Within r2SCAN, Sn2Te3 (space group Pnma) is found to have a non-SOC r2SCAN band gap of 0.26 eV. In the lab, GaPO4 (P3121) shows a band gap of 7.1 eV. Within r2SCAN, GaPO4 (space group R-3, #148) is found to have a non-SOC r2SCAN band gap of 5.60 eV. Within r2SCAN, AlScCaSiO6 (space group P21/c, #14) is found to have a non-SOC r2SCAN band gap of 5.56 eV. HfP2S6 (space group P42/m, #84) was studied in r2SCAN, where its non-SOC r2SCAN band gap equals 2.11 eV. Within r2SCAN, OsTaLiGe (space group F-43m, #216) is found to have a non-SOC r2SCAN band gap of 0.81 eV. C15H6CuN7S (space group Pmn21, #31) was studied in r2SCAN, where its non-SOC r2SCAN band gap equals 0.85 eV. Within r2SCAN, Ba3AsN (space group Pnma) is found to have a non-SOC r2SCAN band gap of 0.56 eV. Within r2SCAN, Cs2GeCl6 (space group Fm-3m, #225) is found to have a non-SOC r2SCAN band gap of 2.55 eV. Within r2SCAN, InTl2Cl3 (space group Cmcm, #63) is found to have a non-SOC r2SCAN band gap of 2.59 eV. In2CuPSe2 (space group I-4m2, #119) was studied in r2SCAN, where its non-SOC r2SCAN band gap equals 0.14 eV. AlGaBiSe4 (space group P4/nnc, #126) was studied in r2SCAN, where its non-SOC r2SCAN band gap equals 2.50 eV. Within r2SCAN, C15H14CuIN6O2 (space group P-1, #2) is found to have a non-SOC r2SCAN band gap of 1.48 eV.